Calculated properties

AgSc₂AsSe₂ (I4̄m2), +3% [100] uniaxial strain by r2SCAN → static relative permittivity 10.2
Tl₃BiSe₄ (I4/mmm) by r2SCAN → volume per atom 28.3 Å3/atom
InTaO4 (C2/m) by r²SCAN+D3(BJ) → calculated VBM–CBM gap 4.18 eV
Au2GeSSe2 (Cmc21) by r2SCAN → volume per atom 27.4 Å3/atom
RbC2O2 (C2/m) by HLE16 → calculated VBM–CBM gap 3.12 eV
Ca₂PtAuP₂ (P6̄m2), ε_biax = +1.5% in the (001) plane by PBEsol → density of electronic states g(E) within roughly 0.2 eV on either side of the Fermi level 0.263 states/eV per atom, strain-induced change in total energy 3.068 meV per atom, average in-plane stress (σxx + σyy)/2 (tensile > 0) 1.682 GPa
TaNbP2 (Pmm2) by r2SCAN → minimum optical phonon frequency ω_min at the Γ point (imaginary modes negative) 83.09 cm-1
Tl₃VSe₄ (I4̄3m), ε_biax = +4.5% in the (111) plane by PBEsol (remark: without LO-TO splitting) → highest Γ-point phonon frequency 371 cm-1; vs experiment: unstrained Tl3VSe4 (I-43m): highest zone-centre phonon = 366 cm⁻¹ (at 300 K, by Raman spectroscopy)
Rh₃Ag₂Sb (P3̄m1), ε_biax = -1.2% in the (0001) plane by r2SCAN → density of electronic states g(E) within roughly 0.2 eV on either side of the Fermi level 0.789 states/eV per atom, strain-induced change in total energy 4.813 meV per atom, average in-plane stress (σxx + σyy)/2 (tensile > 0) -4.154 GPa
CaIrSn (P4/nmm) by TASK → calculated VBM–CBM gap 0.00 eV
KRhSe₂ (R3̄m) by r²SCAN-L → volume per atom 23.1 Å3/atom
W₃Ge (P4/mmm) by PET-OMAD-S (machine-learned potential) → volume per atom 15.3 Å3/atom
GaAl3P3Sb (Pmm2) by PBEsol (remark: doubtful) → effective mass of electrons 0.30 m_e
SmAg₂In (I4/mmm) by SevenNet-l3i5 (machine-learned potential) → Hill shear modulus 14.31 GPa, polycrystalline Young's modulus (Hill) 40.30 GPa, Poisson's ratio (Voigt–Reuss–Hill average) 0.407, polycrystalline P-wave velocity 3.204 km s⁻¹, polycrystalline transverse sound velocity 1.266 km s⁻¹, elastic Debye temperature θD 151.6 K
ZrVB₄ (P6/mmm), (2+2) SL by PBEsol → volume per atom 8.8 Å3/atom
CaLi₂SiSTe₃ (Cm) by r2SCAN → formation enthalpy -1.07 eV per atom
RbFeTe2 (C2/c) by GAM → effective mass of electrons 2.02 m_e
orthorhombic nickel germanide, ε_biax = -1% in the (001) plane by MACE-MPA-0 (machine-learned potential) → minimum optical phonon frequency ω_min at the Γ point (imaginary modes negative) 95.56 cm-1
Mo₂RuAl₉ (P312) by r2SCAN → electrical resistivity at 300 K 60.1 μΩ·cm
HfPdZn₂ (P4/mmm) by PBEsol → (ρλ)_c 21.15 10⁻¹⁶ Ω m²
KLiO (I4/mmm) by r²SCAN+rVV10 → effective mass of electrons 0.52 m_e
Li₄AgAu₃O₄ (C2/m) by PBEsol → mass density 8.870 g cm⁻³, mean distance to the closest neighbouring atom 2.083 Å, unit cell dimension a 10.80 Å, unit cell dimension b 5.665 Å, unit-cell edge length c 5.372 Å, lattice parameter β (conventional cell) 115.8 degrees
La₂OCl (R3̄m) by r2SCAN → mass density 6.473 g cm⁻³, mean distance to the closest neighbouring atom 2.676 Å, unit cell dimension a 3.726 Å, unit-cell edge length c 21.08 Å, average of the 6 shortest interatomic distances from the O site 2.559 Å
MgPtSi (P4/nmm), on the lattice of MgNiSi by M06-SX → calculated VBM–CBM gap 0.00 eV; vs experiment: unstrained MgPtSi (phase not stated): band gap = 0 eV (a metal, no gap)
Cs₂SI₂Cl₂Br₂ (Fmmm) by r²SCAN+D3(BJ)-ATM (remark: doubtful) → average electronic part of the relative permittivity 6.039, static refractive index n(0) averaged over directions 2.457
BeZnS₂ (P4̄m2), ε_biax = +1.5% in the (001) plane by PET-OMat-S (machine-learned potential) → strain-induced change in total energy 2.814 meV per atom, average in-plane stress (σxx + σyy)/2 (tensile > 0) 1.727 GPa
Zn4Se3S (P-43m) by vdW-DF3-opt2 → ZnS–ZnSe mixing energy (F4̄3m endmembers as reference) 7.091 meV per atom
barium zinc tungstate (Ba₂ZnWO₆) (Fm3̄m) by r²SCANh → calculated VBM–CBM gap 4.26 eV
hydrogen (H) (I4/mmm), P = 1 GPa by rVV10 (remark: doubtful: two programs disagree under rVV10) → minimum optical phonon frequency ω_min at the Γ point (imaginary modes negative) 222.0 cm-1
K₃Cu₃P₂ (R3̄m) by B3LYP → calculated VBM–CBM gap 2.64 eV
Ir₂MgGa (Fm3̄m) by LDA → density of electronic states g(E) within roughly 0.2 eV on either side of the Fermi level 0.288 states/eV per atom, average Fermi velocity 8.861 10⁵ m/s
Sc3InN4 (Pmmn) by HSE06 → calculated lowest direct bandgap 1.679 eV